{"compound": "fluorite-type mercury difluoride", "method": "revPBE", "a [Å]": 5.715, "experimental value": "a = 5.537 Å (fluorite, 298 K)"}
{"compound": "orthorhombic GdScS₃", "space_group": "Pnma, no. 62", "method": "vdW-DF-cx", "remark": "in its own antiferromagnetic order", "magnetic moment per atom [μB/atom]": 0.00}
{"compound": "monoclinic CsBiGeS₄", "space_group": "P2₁/c, no. 14", "method": "B3LYP", "formation enthalpy [eV atom⁻¹]": -0.72}
{"compound": "wurtzite AlN", "space_group": "P63mc", "method": "vdW-DF-cx", "remark": "without LO-TO splitting", "highest-frequency Γ mode without LO–TO splitting [cm-1]": 715, "experimental value": "AlN (F-43m): highest zone-centre phonon 646 cm⁻¹ (film, infrared spectroscopic ellipsometry)"}
{"compound": "monoclinic K₃Ta₂AsSe₁₁", "space_group": "Cc, no. 9", "method": "optB88-vdW", "calculated smallest valence-to-conduction band separation at the same k-point [eV]": 1.15}
{"compound": "cubic perovskite potassium trifluoromanganate", "space_group": "Pm3̄m, no. 221", "method": "HSEsol", "calculated smallest valence-to-conduction band separation at the same k-point [eV]": 5.03}
{"compound": "L12 FeNi3", "space_group": "Pm-3m", "method": "vdW-DF3-opt2", "formation enthalpy [eV atom⁻¹]": -0.09}
{"compound": "vacancy-ordered double perovskite rubidium hexabromostannate(IV)", "space_group": "Fm3̄m, no. 225", "method": "GGA-PBE", "a [Å]": 11.002, "experimental value": "a = 10.6 Å (J1_1 (K2PtCl6 type), diffraction)"}
{"compound": "akimotoite (magnesium metasilicate)", "space_group": "R3̄, no. 148", "method": "GGA-PBEsol", "compression modulus [GPa]": 199, "experimental value": "bulk modulus 212 GPa (ilmenite, Brillouin scattering)"}
{"compound": "orthorhombic Fe₃Al₂Si₄", "space_group": "Cmcm, no. 63", "method": "PBE+D3", "a [Å]": 3.624, "unit-cell edge length b [Å]": 12.074, "c-axis lattice parameter [Å]": 9.957, "experimental value": "a = 3.669, b = 12.385, c = 10.147 Å (293 K, diffraction, on the paper's own axes)"}
{"compound": "InPS4", "space_group": "I-4", "system": "on the r2SCAN structure", "method": "an optimally tuned hybrid with spin-orbit coupling", "calculated electronic band gap [eV]": 4.09, "experimental value": "band gap 3.44 eV"}
{"compound": "rock-salt yttrium monosulphide", "method": "r²SCAN+D3", "compression modulus [GPa]": 104, "experimental value": "bulk modulus 93 GPa"}
{"compound": "half-Heusler MnIrSn", "method": "HSE06+D3", "remark": "in its own antiferromagnetic order", "magnetic moment per atom [μB/atom]": 0.00}
{"compound": "D022 vanadium trialuminide", "space_group": "I4/mmm, no. 139", "method": "RPBE", "spin magnetic moment of V [μ_B]": 0.00}
{"compound": "hexagonal W₅B₂₁", "space_group": "P6₃/m, no. 176", "method": "HSE06+D3", "volume [Å3/atom]": 8.2}
{"compound": "layered perovskite neodymium dititanate", "method": "B3LYP", "remark": "4f levels left out", "calculated smallest valence-to-conduction band separation at the same k-point [eV]": 4.97}
{"compound": "A15 triniobium germanide", "method": "rev-vdW-DF2", "magnetic moment per atom [μB/atom]": 0.00}
{"compound": "B2 TiCo", "method": "r²SCANh", "elastic stiffness c33 [GPa]": 286, "elastic stiffness c44 [GPa]": 112, "elastic stiffness c66 [GPa]": 112, "experimental value": "C44 68 GPa (rectangular parallelepiped resonance)"}
{"compound": "B1 rubidium iodide", "method": "DFT-LDA", "formation enthalpy [eV atom⁻¹]": -1.50, "experimental value": "formation enthalpy -332 kJ/mol (298 K)"}
{"compound": "hauerite (manganese disulphide)", "space_group": "Pa3̄, no. 205", "method": "LAK", "volume [Å3/atom]": 19.5, "experimental value": "volume 18.76 Å³/atom (diffraction)"}
{"compound": "diopside (CaMgSi2O6)", "space_group": "C2/c", "method": "BLYP", "formation enthalpy [eV atom⁻¹]": -3.03, "experimental value": "formation enthalpy -3206.2 kJ/mol (diopside, 298 K)"}
{"compound": "rock-salt rubidium fluoride", "space_group": "Fm3̄m, no. 225", "method": "LAK", "a [Å]": 5.597, "experimental value": "a = 5.59 Å (fcc, 0 K, extrapolated from room temperature to static limit, zero-point motion removed)"}
{"compound": "trigonal rubidium hexafluorozirconate (Rb₂ZrF₆)", "space_group": "P3̄m1, no. 164", "method": "r²SCAN0", "formation enthalpy [eV atom⁻¹]": -3.76}
{"compound": "monoclinic copper monoxide", "method": "r²SCANh", "remark": "it relaxed far from the starting structure; in its own antiferromagnetic order", "magnetic moment per atom [μB/atom]": 0.00}
{"compound": "zinc-blende aluminum monophosphide", "method": "revPBE+D3", "static k value": 10.0, "experimental value": "static permittivity 9.8 (zincblende)"}
{"compound": "rhombohedral triniobium octabromide (Nb₃Br₈)", "space_group": "R3̄m, no. 166", "method": "revTPSS", "remark": "it relaxed far from the starting structure", "a [Å]": 7.092, "c-axis lattice parameter [Å]": 43.235, "experimental value": "a = 7.08, c = 38.975 Å (diffraction)"}
{"compound": "hcp thulium", "method": "LAK", "isotropic shear modulus [GPa]": 34.4, "isotropic Young's modulus [GPa]": 83.4, "orientation-averaged Poisson's ratio": 0.212, "elastic stiffness c11 [GPa]": 95.3, "elastic stiffness c12 [GPa]": 34.0, "elastic stiffness c13 [GPa]": 16.4, "experimental value": "shear modulus 30.4 GPa (hcp, 300 K), Young's modulus 74 GPa (hcp, 300 K), Poisson's ratio 0.213 (hcp), C11 92.5 GPa (ultrasonic velocities at room temperature), C12 33.5 GPa (ultrasonic velocities at room temperature)"}
{"compound": "L12 scandium trialuminide", "method": "rVV10", "formation enthalpy [eV atom⁻¹]": -0.45, "experimental value": "formation enthalpy -0.451 eV/atom (L12 ordered cubic, 300 K)"}
{"compound": "orthorhombic GdPt", "space_group": "Pnma, no. 62", "method": "HSE", "spin magnetic moment of Gd [μ_B]": 7.06}
{"compound": "chalcopyrite lithium indium ditelluride", "system": "geometry: r2SCAN-rVV10", "method": "HISS", "calculated electronic band gap [eV]": 2.62, "experimental value": "band gap 1.46 eV (chalcopyrite)"}
{"compound": "MnBr2", "space_group": "P-3m1", "method": "rVV10", "volume [Å3/atom]": 26.7}
{"compound": "Ca5(PO4)3F", "space_group": "P63/m", "method": "revPBE+D3", "a [Å]": 9.411, "c-axis lattice parameter [Å]": 6.872, "experimental value": "a = 9.367, c = 6.882 Å (fluorapatite, powder)"}